Computed values

Al₂OS₅Si₂ (Cm, monoclinic) by mTASK → theoretical direct gap E_g,dir 3.812 eV
A15 Mo3Pt (Pm-3n) by DFT (r2SCAN) → theoretical energy gap 0.00 eV; vs observed: band gap 0 eV (A15, a metal, no gap)
NiO₃Ti (R32, rhombohedral), (0001) in-plane biaxial strain of -4.5%, no out-of-plane cell relaxation by DFT (r2SCAN) (remark: not the ground state) → mean nearest-neighbour distance 1.899 Å, shortest O–X distance (X in the first shell) 1.883 Å, maximum distance from O to its first-shell neighbors 2.059 Å
CaMgMo₂N₆ (P1, triclinic), ε_biax = +1% in the (010) plane by DFT (PBEsol) (remark: doubtful: it relaxed to a cell whose proportions differ from the given one's by over 8%) → effective mass of electrons 0.73 m0
Ag₃GeS₄ (Pmn2₁, orthorhombic), uniaxial [001] strain of +2% by r²SCAN-L → theoretical energy gap 0.00 eV
CoGaLuO₄ (Cm, monoclinic) by vdW-DF-cx → theoretical energy gap 0.38 eV
Cl₇FeTe (P1, triclinic) by rev-vdW-DF2 → max. atomic spin moment m_s 3.682 μ_B
Ce₂Cl₅N₂ (Cmmm, orthorhombic) by DFT (r2SCAN) → E_form -1.15 eV atom⁻¹
SeSn₂Te (P6̄m2, hexagonal) by DFT (r2SCAN) → theoretical energy gap 0.00 eV
N₆Zn (C2, monoclinic) by PET-MAD-S 1.6+D3(BJ) (machine-learned potential) → polycrystalline shear modulus in the Voigt-Reuss-Hill approximation 8.16 GPa, VRH-averaged elastic modulus E 21.68 GPa, Poisson's ratio ν_H in the Hill approximation 0.328, isotropic aggregate V_P 3.538 km s⁻¹, v_t (polycrystal) 1.790 km s⁻¹, Debye temperature from elastic wave velocities 248.4 K
Mo2NiCuAl4 (Amm2) by PET-OMat-S (machine-learned potential) → E_form -0.23 eV atom⁻¹
LaCoSb (I41md) by SevenNet-l3i5 (machine-learned potential) (remark: doubtful: it relaxed to a cell whose proportions differ from the given one's by over 8%) → atomic volume 23.7 Å³ per atom
pyrochlore Pb2Ta2O7 (Fd-3m) by DFT (PBEsol) → theoretical direct gap E_g,dir 1.670 eV
MoTa₂W₄ (R3̄m, rhombohedral), uniaxial [0001] strain of -2.4% by DFT (PBEsol) → density of states within about 0.2 eV of the Fermi energy 0.404 states/eV per atom, ΔE vs. the undeformed cell 9.622 meV/atom, uniaxial normal stress (compression negative) -8.096 GPa
CuNi2In2 (P-3m1) by DFT (PBEsol) → E_form -0.08 eV atom⁻¹
Zr4S2Se5Te (P3m1) by rev-vdW-DF2 → atomic volume 25.0 Å³ per atom
Ba3NiO4 (R-3c), +2% uniaxial strain along [0001] by SOGGA11-X → magnetic moment per atom 0.25 μB per atom
BiNbO4 (C2/c) by AM05 (remark: doubtful: it includes the strain energy of another functional's geometry) → E_form -2.09 eV atom⁻¹
Pt₄W (I4/m, tetragonal) by DFT (PBEsol) → compression modulus 308 GPa
Al₄As₇B₃ (R3m, rhombohedral) by DFT (r2SCAN) → crystal density 4.153 g/cm^3, mean nearest-neighbour distance 2.220 Å, unit cell dimension a 3.746 Å, lattice constant c 65.62 Å, mean distance between the aluminum site and the 4 closest atoms 2.389 Å
FeGe₂Lu (Cmcm, orthorhombic), ε_biax = -3% in the (001) plane by hybrid DFT (HSE06) → ΔE vs. the undeformed cell 6.879 meV/atom, ⟨σ_∥⟩ (tension positive) -3.009 GPa
B₂CeCo₃ (P6/mmm, hexagonal), ε_biax = +3% in the (0001) plane by DFT (PBEsol) → atomic volume 10.9 Å³ per atom; vs observed: unstrained B2CeCo3 (P6/mmm): volume 11.23 Å³/atom (diffraction)
B₄Mo₃Pt (Pmmm, orthorhombic) by optB86b-vdW → theoretical energy gap 0.00 eV
cubic KO₃Ta by B3LYP → theoretical direct gap E_g,dir 4.497 eV, polycrystalline shear modulus in the Voigt-Reuss-Hill approximation 130.9 GPa, VRH-averaged elastic modulus E 322.6 GPa, elastic stiffness c11 436.4 GPa, elastic stiffness c12 83.28 GPa, elastic stiffness c44 107.0 GPa; vs observed: smallest direct gap 4.35 eV (single crystal, spectroscopic ellipsometry), shear modulus 124 GPa, Young's modulus 316 GPa, C11 431 GPa (cubic, single crystal, 298 K), C12 102.7 GPa (cubic perovskite, single crystal, Brillouin scattering), C44 99 GPa (cubic perovskite, single crystal, Brillouin scattering)